* Cd4SSe2Te in R3m: PET-OMat-S (machine-learned potential) volume 30.5 Å³ per atom
* cubic antiperovskite Mg₃NSb: SevenNet-0 (machine-learned potential) volume 16.8 Å³ per atom
* orthorhombic Al-Rh compound Al₂Rh in #47: r2SCAN+D3(BJ)-ATM+SOC volume 13.9 Å³ per atom
* rhombohedral scandium hafnium nitride (ScHfN₂) in #166: GGA-PBEsol volume 11.3 Å³ per atom
* tetragonal manganese gallium germanide (MnGaGe) in #129, (100) in-plane biaxial strain of -1.2%: r²SCAN volume 15.5 Å³ per atom
* hexagonal-diamond Ge, (0001) in-plane biaxial strain of +0.8%: GGA-PBEsol volume 23.1 Å³ per atom; vs experiment: unstrained Ge (Fd-3m): volume = 22.63 Å³/atom (298 K, diffraction)
* rhombohedral scandium magnesium oxide (Sc₂MgO₄) in #160: rigid-ion Morse (force field) volume 12.5 Å³ per atom
* Sc3RhNi2 in P4/mmm: vdW-DF2 volume 17.1 Å³ per atom
* Ba3SrNb2O9 in P-3m1: SevenNet-0 (machine-learned potential) volume 16.4 Å³ per atom; vs experiment: Ba3SrNb2O9 (P63/mmc): volume = 16.33 Å³/atom (diffraction)
* SnZn4Se5 in I-4m2: r²SCAN volume 25.2 Å³ per atom
* monoclinic potassium calcium magnesium telluride (K₂CaMg₂Te₄) in #12: r²SCAN volume 34.9 Å³ per atom
* trigonal In₂Ga₄P₃Sb₃ in #156: r²SCAN volume 26.4 Å³ per atom
* Co2Fe3 in C2/m, +2.4% biaxial strain in the (001) plane: r²SCAN volume 11.8 Å³ per atom
* TaPd in Pmma: HISS volume 16.0 Å³ per atom
* tetragonal lithium cadmium gallium sulfide (LiCd₂GaS₄) in #121: GGA-PBEsol volume 22.2 Å³ per atom
* trigonal ordered In₀.₅Ga₀.₅As₀.₂₅Sb₀.₇₅ in #156: GGA-PBEsol volume 30.0 Å³ per atom